crystal; symmetry; system; observed; functional; V/N [Å3/atom]
monoclinic Ta₂ScLuO₈; P2; -; -; MACE-MPA-0 (machine-learned potential); 12.3
orthorhombic HgCu₂SiS₂Se₂; Fmm2; -; -; DFT-LDA; 19.8
monoclinic VLi₃O₄; P2/c; -; VLi3O4 (Pmn21): volume 10.65 Å³/atom (diffraction); hybrid DFT (HSE06); 8.4
Hf2Te; C2/m; +3% biaxial strain in the (001) plane; -; DFT (PBEsol); 24.0